Sb2Te3, two-dimensional structure; PBE0@PBE; theoretical band gap 1.76 eV
AlGaO3 (R3c), uniaxially strained by -3% along [0001], zero transverse strain; SCAN; theoretical band gap 4.47 eV [experiment: AlGaO3 (alloy, R-3c): band gap 6.45 eV (film, XPS energy-loss onset)]
AlB3N4 (C2/m), -1% biaxial strain parallel to (001); PBE0@PBE (remark: doubtful: the cell may not be fully relaxed); theoretical band gap 4.69 eV
W3GeSi5 (Fmm2), biaxially strained by +4.5% in the (001) plane, cell otherwise fixed; r²SCAN+D3(BJ)-ATM; theoretical band gap 0.00 eV
Al2CuCo (Fm-3m), cell parameters taken from RhCuAl2; LDA (VWN); theoretical band gap 0.00 eV
Bi2S3 (Pnma), cell parameters taken from Bi2Se3; RPBE; theoretical band gap 1.38 eV [experiment: unstrained Bi2S3 (orthorhombic, Pnma): band gap 1.3 eV]
BeTeO4 (I-4); DFT (LDA); theoretical band gap 2.84 eV
Ti2HfMoC4 (P2/m); DFT-PBE; theoretical band gap 0.00 eV
Tl3AsSe2S (Cm), uniaxially strained by -1.6% along [001]; DFT-PBEsol; theoretical band gap 0.79 eV
Cu2OS (P-6m2), at p = 10 GPa; DFT-PBEsol; theoretical band gap 0.00 eV
GeSi2O6 (C222), uniaxially strained by -0.5% along [001]; DFT (r2SCAN); theoretical band gap 5.37 eV
SnMgO2 (P2_1/m), +2.4% [001]/[010] shear strain; DFT (r2SCAN); theoretical band gap 2.00 eV
As4P3Br3, sheet, +2.4% uniaxial strain along a shortest lattice vector; DFT-PBEsol; theoretical band gap 0.66 eV
TiFeLaSrO6 (F-43m), uniaxially strained by +1.5% along [111], zero transverse strain; DFT-PBEsol; theoretical band gap 0.00 eV
CeIr5 (P6/mmm); DFT (LDA); theoretical band gap 0.00 eV [experiment: band gap 0 eV (a metal, no gap)]
hexagonal GaInO3, uniaxially strained by +3% along [0001]; DFT-PBE; theoretical band gap 1.52 eV [experiment: unstrained GaInO3 (β-Ga2O3 type, C2/m): band gap 3.3 eV (approximate)]
GaCuO2 (P4mm); r²SCAN+D3(BJ); theoretical band gap 0.00 eV [experiment: GaCuO2 (delafossite): optical gap 3.6 eV (direct absorption edge)]
IrVSi2 (Pmc2_1), -3% biaxial strain parallel to (001); TPSS; theoretical band gap 0.00 eV
GaInCu2O4 (P-3m1); GW (G0W0@PBE); theoretical band gap 1.48 eV
SnV3S8, two-dimensional structure; DFT (r2SCAN); theoretical band gap 0.00 eV
L12 PdFe3, spin polarisation off; DFT-PBEsol; theoretical band gap 0.00 eV
PtHfS4 (P2/m); HSE06@PBE; theoretical band gap 1.31 eV
TaLiO3 (P4/mbm); HSE06@PBE; theoretical band gap 4.22 eV [experiment: TaLiO3 (R3c): band gap 4.5 eV (UV absorption edge)]
SnPb5O6, two-dimensional structure; DFT (r2SCAN); theoretical band gap 2.67 eV
AlCu2Pt (R-3m); LAK; theoretical band gap 0.00 eV
HfLi8O6 (R-3), at p = 3 GPa; WC; theoretical band gap 5.43 eV
CuNaCl2 (P4/mmm); WC; theoretical band gap 0.16 eV
VInC2 (P3m1), ordering with P3m1 symmetry, 20% of pairs unlike; DFT (r2SCAN) (remark: doubtful: a label or description may not fit the structure that was computed); theoretical band gap 0.00 eV
WSe2 (P6_3/mmc), cell parameters taken from WS2; DFT (LDA); theoretical band gap 0.64 eV [experiment: unstrained WSe2 (2H, P63/mmc): band gap 1.2 eV (bulk, indirect)]
YAgOS (Pmm2); HSEsol; theoretical band gap 1.60 eV
wurtzite GaAs (P63mc); BLYP; theoretical band gap 0.00 eV [experiment: GaAs (phase not stated): band gap 1.43 eV (E0 gap)]
Ge4NBr4Cl, two-dimensional structure; DFT (LDA); theoretical band gap 1.97 eV